First-principles data

- SrI2 (P-62m, no. 189): PBEsol formation energy -1.9 eV/atom; vs experiment: SrI2 (Pbca): formation enthalpy = -135.5 kcal/mol, or -1.959 eV/atom (298 K)
- SrY2Se4 (Fd-3m, no. 227): PBEsol lowest optical phonon at the zone centre (negative if imaginary) 43.45 cm⁻¹, mean electronic relative permittivity 5.703, long-wavelength refractive index (mean over directions) 2.388, birefringence (extraordinary less ordinary index) 0.000
- CaGaH5 (P21), +2% biaxial strain in the (001) plane: HSE06 computed smallest direct gap 4.085 eV, energy relative to the unstrained cell 2.002 meV/atom, mean in-plane stress, positive in tension 1.448 GPa
- In2Al3As2Sb3 (R3m, no. 160): r2SCAN (remark: without LO-TO splitting) highest zone-center phonon frequency 353 cm-1
- Sn2GeSe3 (P3m1, no. 156), +0.8% biaxial strain in the (11-20) plane: SOGGA11 computed band gap 0.0 eV
- HgSnSe (Cmme): LDA density of states within about 0.2 eV of the Fermi level 0.123 states/eV per atom
- Ag3AuAl4 (I4mm, no. 107): PET-OMAD-S (machine-learned potential) (remark: doubtful: the cell and its end members may not have kept one structure) energy of mixing from AuAl and AgAl in the P4/nmm structure 2.229 meV/atom
- GaIn3As2PSb (Pm): HSE06 volume 28 Å³/atom
- Ta6CN5 (P-31m, no. 162): r2SCAN formation energy -1.2 eV/atom
- LaMnAsO6 (P312), on the lattice of LaMnSbO6: r2SCAN net magnetic moment 0.3 μB/atom
- MgMoSe4 (P2/c, no. 13): PBEsol volume 23 Å³/atom
- MgCuLa (P-62m, no. 189): HSEsol+SOC volume 24 Å³/atom
- ScInAl2N4 (C2/m): TPSS (remark: doubtful: it includes the strain energy of another functional's geometry) formation energy -1.0 eV/atom
- Sc2RuIn (P4/mmm, no. 123), at 1.5 GPa: SCAN computed band gap 0.0 eV
- GeO2 (Pna21), +0.5% uniaxial strain along [100]: LDA volume 14 Å³/atom; vs experiment: unstrained GeO2 (P42/mnm): volume = 9.26 Å³/atom (diffraction)
- LiHg2AlSe4 (I-4), +2% biaxial strain in the (110) plane: LC-ωPBE+SOC computed band gap 6.0 eV